Calculated properties

Calculations on trigonal Ga4N3As (P3m1) (uniaxial strain ∥ [1-100]: +1.5%) with PET-MAD-S 1.6 (machine-learned potential) (remark: without LO-TO splitting) yield a maximum zone-center phonon frequency (no LO-TO splitting) of 659 cm^-1.
With DFT (LDA), we obtain for monoclinic ZrSi2O6 (C2/m) a theoretical energy gap of 3.71 eV.
Calculations on tetragonal Y2AuCu3 (P4mm) with DFT (LDA) yield a mean density of states in a window of roughly ±0.2 eV centred on EF of 0.409 states/eV per atom.
With MACE-MPA-0 (machine-learned potential), we obtain for monoclinic Rb2PdAsP (P21/m) a GH of 10.79 GPa, a Hill Young's modulus EH of 28.01 GPa, a maximum zone-centre vibrational frequency of the computational cell of 365.2 cm^-1, a formation energy referenced to the Cmcm phases of Rb2PdP2 and Rb2PdAs2 of -5.285 meV atom⁻¹, a Poisson's ratio (Voigt–Reuss–Hill average) of 0.298 and a polycrystalline longitudinal sound velocity of 3.016 km/s.
Calculations on triclinic ordered AlTeBr0.25Cl0.25I0.5 (P1) with r2SCAN+D3(BJ) yield a direction-averaged optical dielectric constant of 4.343 and an isotropically averaged refractive index n(λ → ∞) of 2.084.
Calculations on tetragonal ordered Hg0.5Zn0.5S (I-42d) with hybrid DFT (HSE06) yield an enthalpy of formation of -0.60 eV/atom.
Calculations on tetragonal SrIrRhB2 (I-4m2) with r2SCAN+rVV10 yield an atomic volume of 16.0 Å³ per atom.
With DFT (r2SCAN), we obtain for SrMgZn2F8 (Cmmm) (+2.4% biaxial strain in the (001) plane) a longest Zn–neighbour distance in the first coordination sphere of 2.122 Å and an ε⊥ (normal to the (001) plane) of -1.740 %.
Calculations on cubic LiTiPtGa (F-43m) with DFT-PBEsol yield a me* of 0.75 m_e.
Calculations on orthorhombic FeNbO4 (iron orthoniobate) (Pnc2) with Hartree-Fock (remark: not the ground state) yield a lowest zone-center optical phonon frequency (negative if imaginary) of 167.5 cm^-1.
With DFT (r2SCAN), we obtain for MgSiP2O8 (C2/m) an enthalpy of formation of -2.63 eV/atom.
With DFT-PBEsol, we obtain for LaScNi2 (Amm2) a theoretical energy gap of 0.00 eV.
With AFQMC, we obtain for tetragonal BeZn3O4 (I-42m) a cohesive energy of 4.334 eV/atom.
With DFT (r2SCAN), we obtain for orthorhombic TiMo6Ga (Amm2) an enthalpy of formation of -0.07 eV/atom.
Calculations on Na6S2Se (I4/mmm) with DFT (r2SCAN) yield an enthalpy of formation of -1.27 eV/atom.
With DFT-PBEsol, we obtain for tetragonal LiYS2 (I-42d) a C33 of 52.18 GPa, a C44 of 10.98 GPa and a Poisson's ratio (Voigt–Reuss–Hill average) of 0.428.
With DFT (r2SCAN), we obtain for AgAlO2 (Pna21) (+4.5% uniaxial strain along [001]) a longest O–neighbour distance in the first coordination sphere of 1.774 Å and an average lateral strain of -1.637 %.
With DFT (r2SCAN), we obtain for tetragonal Ag2MnSnSe4 (I-42m) a largest local magnetic moment (spin contribution) of 4.431 Bohr magnetons.
Calculations on tetragonal KNaHgTe2 (I-4m2) with GW (G0W0 from r2SCAN) yield a theoretical energy gap of 1.07 eV.
Calculations on CaCO3 (R32) with DFT-PBEsol yield an atomic volume of 12.3 Å³ per atom. When CaCO3 (R-3c) is measured, the volume is 12.22 Å³/atom (diffraction).
Calculations on orthorhombic W3Mn (Cmmm) with DFT-PBEsol yield a magnetic moment per atom of 0.37 μ_B/atom.
Calculations on cubic MnFe2In (Fm-3m) with MS-B86bl (remark: not the ground state) yield a magnetic moment per atom of 1.95 μ_B/atom.
Calculations on monoclinic SrGeAs2O8 (C2/m) (in the SrGeP2O8 lattice) with DFT (r2SCAN) yield a mean nearest-neighbour (NN) spacing of 1.757 Å.
Calculations on C40 tantalum disilicide (P6422) with DFT-PBEsol yield a mean density of states in a window of roughly ±0.2 eV centred on EF of 0.340 states/eV per atom.
With PET-OMAD-S (machine-learned potential), we obtain for cubic VMo3 (Fm-3m) a GH of 82.58 GPa, a Hill Young's modulus EH of 222.3 GPa, a C11 of 401.2 GPa, a C12 of 160.1 GPa, a C44 of 63.84 GPa and a Poisson's ratio (Voigt–Reuss–Hill average) of 0.346.
With r2SCAN+SOC, we obtain for BaScP (P4/nmm) an atomic volume of 32.3 Å³ per atom.
Calculations on tetragonal MgZn2O3 (I-4m2) ((110) biaxial strain, ε = -2.25%) with rigid-ion Morse (force field) yield a strain energy per atom of 3.136 meV atom⁻¹ and a mean in-plane stress (negative in compression) of -1.993 GPa.
With DFT (LDA), we obtain for tetragonal Sc2SbSe (P4/mmm) a mean density of states in a window of roughly ±0.2 eV centred on EF of 0.446 states/eV per atom and an average Fermi velocity of 5.537 10⁵ m/s.
Calculations on Ti3Rh (Pm-3m) with DFT-PBEsol (remark: doubtful) yield a lowest zone-center optical phonon frequency (negative if imaginary) of 50.87 cm^-1.
With DFT (r2SCAN), we obtain for rhombohedral Ag5Sn (R32) ((10-10) biaxial strain, ε = +2.4%) (remark: without LO-TO splitting) a maximum zone-center phonon frequency (no LO-TO splitting) of 139 cm^-1.
With SevenNet-0 (machine-learned potential), we obtain for MnPt2Ni2 (C2/m) (remark: not the ground state) an enthalpy of formation of -0.19 eV/atom.
Calculations on rhombohedral SrAg2PbCl6 (R-3) with DFT (LDA) yield a lowest zone-center optical phonon frequency (negative if imaginary) of 23.89 cm^-1.